Calculated properties

r2SCAN, of the electrons alone, at long wavelengths gives rhombohedral PbZrO3 in R3c a refr. index of 2.348 and an optical birefringence of 0.053. Experimentally, PbZrO3 (Pbam) has a refractive index of 2.16 (at 589 nm, least principal value).

r2SCAN, of the electrons alone, at long wavelengths predicts that KBrO3 in R3m has a refr. index of 1.674 and an optical birefringence of 0.139. As measured, it has a refractive index of 1.678 (powder, at 589 nm, in the basal plane, grain immersion).

r2SCAN, of the electrons alone, at long wavelengths gives alpha-KBH4 in F-43m a refr. index of 1.508 and an optical birefringence of 0.000. Experiment gives it a refractive index of 1.494 (cubic, at 589 nm).

r2SCAN, of the electrons alone, at long wavelengths predicts that BaSi2B2O8 in P-3 has a refr. index of 1.629 and an optical birefringence of 0.018. Measurements on BaSi2B2O8 (Pnma) find a refractive index of 1.656 (at 589 nm, greatest principal value).

r2SCAN, of the electrons alone, at long wavelengths predicts that NaVO3 in R3m has a refr. index of 2.269 and an optical birefringence of 0.343. When NaVO3 (β, metamunirite, Pnma) is measured, the refractive index is 1.78 (at 589 nm, least principal value).

r2SCAN, of the electrons alone, at long wavelengths gives CaZn2P2 in P-3m1 a refr. index of 3.107 and an optical birefringence of 0.071.

r2SCAN, of the electrons alone, at long wavelengths gives BaCu2S2 in I4/mmm a refr. index of 2.891 and an optical birefringence of 0.110.

r2SCAN, of the electrons alone gives rock-salt SrTe in Fm-3m a refr. index of 2.305 and an optical birefringence of 0.000. In the lab, SrTe (Fm-3m) shows a refractive index of 2.408 (at 589 nm).

r2SCAN, of the electrons alone, at long wavelengths gives BiScO2S in P3m1 a refr. index of 2.750 and an optical birefringence of 0.096.

r2SCAN, of the electrons alone, at long wavelengths gives NaUTeO6 in C2/m a refr. index of 2.234 and an optical birefringence of 0.229.

r2SCAN, of the electrons alone, at long wavelengths predicts that AgInGeSe4 in I-4 has a refr. index of 2.758 and an optical birefringence of 0.073.

r2SCAN, of the electrons alone, at long wavelengths predicts that orthorhombic NaTaO3 in Pnma has a refr. index of 2.179 and an optical birefringence of 0.015.

r2SCAN, of the electrons alone gives BiRhS in P2_13 a refr. index of 4.971 and an optical birefringence of 0.000.

r2SCAN, of the electrons alone, at long wavelengths predicts that NaSnN in P6_3mc has a refr. index of 2.710 and an optical birefringence of 0.573.

r2SCAN, of the electrons alone, at long wavelengths predicts that RbHfF5 in Cmce has a refr. index of 1.513 and an optical birefringence of 0.018.

r2SCAN, of the electrons alone, at long wavelengths predicts that cubic Na3SbSe4 in I-43m has a refr. index of 2.297 and an optical birefringence of 0.000.

r2SCAN, of the electrons alone, at long wavelengths predicts that BeHfF6 in C2/c has a refr. index of 1.443 and an optical birefringence of 0.044.

r2SCAN, of the electrons alone, at long wavelengths gives KTl(CN)4 in I41/a a refr. index of 1.524 and an optical birefringence of 0.016.

r2SCAN, of the electrons alone, at long wavelengths predicts that KHoTi2O6 in Pmn21 has a refr. index of 2.382 and an optical birefringence of 0.100.

r2SCAN, of the electrons alone, at long wavelengths predicts that HfMo2O8 in I-4m2 has a refr. index of 2.009 and an optical birefringence of 0.161.

r2SCAN, of the electrons alone, at long wavelengths gives Cs3GaWO6 in P-1 a refr. index of 1.604 and an optical birefringence of 0.035.

r2SCAN, of the electrons alone gives KZn2ScTe4 in C2/m a refr. index of 2.607 and an optical birefringence of 0.668.

r2SCAN, of the electrons alone, at long wavelengths predicts that CuAsCl in P-3m1 has a refr. index of 2.732 and an optical birefringence of 0.683.

PBEsol, of the electrons alone, at long wavelengths gives CsLi2BN2 in I4/mmm a refr. index of 2.067 and an optical birefringence of 0.121.

r2SCAN, of the electrons alone, at long wavelengths gives mazorite (Ba3(PO4)2) a refr. index of 1.764 and an optical birefringence of 0.006. In experiments on Ba3(PO4)2 (R-3m), the refractive index is 1.645 (at 589 nm, greatest principal value).

HSE06, of the electrons alone, at long wavelengths predicts that BeAl2S4 in I-4 has a refr. index of 2.149 and an optical birefringence of 0.004.

r2SCAN, of the electrons alone, at long wavelengths gives Na3LuF6 in P-1 a refr. index of 1.428 and an optical birefringence of 0.020.

r2SCAN, of the electrons alone, at long wavelengths predicts that Mg2B24C in P-4n2 has a refr. index of 2.796 and an optical birefringence of 0.037.

r2SCAN, of the electrons alone predicts that TlBiSe2 in R-3m has a refr. index of 3.963 and an optical birefringence of 0.143.

HSE06, of the electrons alone, at long wavelengths gives sulvanite Cu3NbSe4 in P-43m a refr. index of 2.430 and an optical birefringence of 0.000.

r2SCAN, of the electrons alone, at long wavelengths predicts that Na2WO4 in Fd-3m has a refr. index of 1.653 and an optical birefringence of 0.000. When Na2WO4 (Fd-3m) is measured, the refractive index is 1.679 (powder, at 589 nm, grain immersion).

r2SCAN, of the electrons alone, at long wavelengths predicts that AlAsO4 in I41md has a refr. index of 1.970 and an optical birefringence of 0.015. As measured, AlAsO4 (trigonal, P3121) has a refractive index of 1.596 (at 589.6 nm).